Within PBEsol, WNiB (Pnma) is found to have a volume of 10 Å³ per atom. monoclinic ScNiO3 (P2_1/c) was studied in r2SCAN, where its volume equals 10 Å³ per atom. rhombohedral Zn3Cd10Mg14Se26 (R3m) was studied in r2SCAN, where its volume equals 27 Å³ per atom. PdTi2AsTe2 (R-3m) was studied in r2SCAN, where its volume equals 20 Å³ per atom. Within r2SCAN, orthorhombic Zn2La2O5 (Pnma) is found to have a volume of 14 Å³ per atom. orthorhombic Tl3VO4 (thallium(I) orthovanadate) (Imm2) was studied in HSEsol, where its volume equals 19 Å³ per atom. Within r2SCAN+rVV10, orthorhombic InMoNb3B4 (Immm) is found to have a volume of 13 Å³ per atom. In experiments on LaF3 (P-3c1), the volume is 13.80 Å³/atom (diffraction). orthorhombic LaF3 (lanthanum fluoride) (Pnma) was studied in r2SCAN, where its volume equals 14 Å³ per atom.